Computed values

At the PBE level, CdO3V in #221 (at 12 GPa) shows a lattice parameter along the a axis of 3.741 Å, a theoretical density of 6.704 g cm⁻³, a mean NN distance of 2.025 Å and a mean Cd-site bond distance (CN = 12) of 2.645 Å. According to r2SCAN, AlCuNb2 in #47 (biaxially strained by +1% in the (001) plane) has an electronic DOS in a window of about ±0.2 eV centered on the Fermi energy of 0.604 states/eV per atom, an average Fermi velocity of 3.968 10⁵ m/s, an energy difference ΔE with respect to the unstrained lattice of 2.615 meV per atom and a mean in-plane normal stress in the tension-positive convention of 2.582 GPa. At the PBEsol level, AgCoCu3 in #107 (biaxially strained by +0.8% in the (001) plane) shows a mean atomic volume of 12 A^3/atom. As measured, CO2 (Pa-3) has a volume of 14.82 Å³/atom (150 K, diffraction). According to PBE, CO2 in #15 has a mean atomic volume of 7 A^3/atom. At the RPBE level, HfNbO8V2 in #3 shows a mean atomic volume of 13 A^3/atom. According to PET-OMat-S (machine-learned potential), Ga3La in #221 has a G_VRH of 28.41 GPa, a polycrystalline Young's modulus (Hill) of 73.59 GPa, a c11 of 89.88 GPa, a c12 of 44.91 GPa, a c44 of 33.22 GPa and a frequency of the highest optical mode at Γ in the computed cell of 160.9 cm⁻¹. At the MACE-MPA-0 (machine-learned potential) level, Co4Fe3Ni2Si3 in #164 (biaxially strained by +1% in the (0001) plane) shows an energy difference ΔE with respect to the unstrained lattice of 2.966 meV per atom and a mean in-plane normal stress in the tension-positive convention of 4.184 GPa. At the PBEsol level, CdHgSb in #216 (lattice parameters set to AgCdSb values) shows an electronic DOS in a window of about ±0.2 eV centered on the Fermi energy of 0.471 states/eV per atom and an average Fermi velocity of 9.534 10⁵ m/s. At the WC level, Pb3S2Se in P-3m1 (-3% biaxial strain in the (0001) plane) shows an energy difference ΔE with respect to the unstrained lattice of 12.51 meV per atom and a mean in-plane normal stress in the tension-positive convention of -2.517 GPa. At the PBE level, Cr3Si in #225 (biaxially strained by +2% in the (110) plane) (remark: doubtful) shows an electronic DOS in a window of about ±0.2 eV centered on the Fermi energy of 0.701 states/eV per atom, an average Fermi velocity of 2.364 10⁵ m/s, a spin polarisation of the electronic states near the Fermi level of -51.61 %, a largest on-site spin moment of 1.512 μ_B, an energy difference ΔE with respect to the unstrained lattice of 9.032 meV per atom and a mean in-plane normal stress in the tension-positive convention of 6.132 GPa. At the PBE level, MgH2 in Pnma shows a theoretical bandgap of 1.9 eV. Experiment gives Ge2Sr (P-3m1) a = 4.104, c = 5.165 Å (experimental value quoted from Evers et al.). According to PBEsol, EuGe2-type Ge2Sr has a lattice parameter along the a axis of 4.110 Å, a cell length c of 5.071 Å, a theoretical density of 5.214 g cm⁻³ and a mean NN distance of 2.755 Å. At the rSCAN level, MoTi in #65 ([100]–[010] shear strain: +1.2%) shows an electronic DOS in a window of about ±0.2 eV centered on the Fermi energy of 1.105 states/eV per atom, an average Fermi velocity of 4.674 10⁵ m/s, an energy difference ΔE with respect to the unstrained lattice of 0.344 meV per atom and a shear stress of 0.591 GPa. According to PBE, N8Si5Zr in #6 has a formation energy from the elements of -1.0 eV/atom. At the r²SCAN0 level, Ca2O6PbTi in #225 shows a theoretical bandgap of 4.5 eV. At the r2SCAN level, Ba2ZnMoO6 in Fm-3m shows a mean atomic volume of 13 A^3/atom. At the GW (G0W0@PBE) level, BaF4Hg in #166 shows a theoretical bandgap of 4.4 eV. At the PBE level, Sr2TiNbO6 in P4/mmm shows a lattice parameter along the a axis of 4.004 Å, a cell length c of 8.005 Å, a theoretical density of 5.332 g cm⁻³ and a mean NN distance of 2.149 Å. At the PBEsol level, Li6InAuS4 in R-3 shows a conduction-band effective mass of 0.55 m₀. According to PET-MAD-S 1.6 (machine-learned potential), Ga3NPSb in #156 has a bulk elastic modulus of 77 GPa. According to PBEsol, SSe3Zn4 in #6 has a theoretical density of 5.098 g cm⁻³, a mean NN distance of 2.382 Å, a lattice parameter along the a axis of 6.456 Å, a unit-cell edge length b of 3.933 Å, a cell length c of 6.807 Å and a lattice angle β of the conventional cell of 90.02 degrees. According to PW91, InAlPAs in Pmm2 (+1.5% biaxial strain in the (001) plane) has a mean atomic volume of 25 A^3/atom. At the PBE level, rhombohedral Sb (biaxially strained by +2% in the (0001) plane) shows an energy difference ΔE with respect to the unstrained lattice of 7.058 meV per atom and a mean in-plane normal stress in the tension-positive convention of 1.691 GPa. At the PBE level, Cd7S3Se2Te2 in Imm2 (+1% biaxial strain in the (010) plane) shows a lattice parameter along the a axis of 4.431 Å, a unit-cell edge length b of 30.53 Å, a cell length c of 6.235 Å, a theoretical density of 5.104 g cm⁻³, a mean NN distance of 2.647 Å and a minimum first-shell coordination distance d_min of S of 2.576 Å.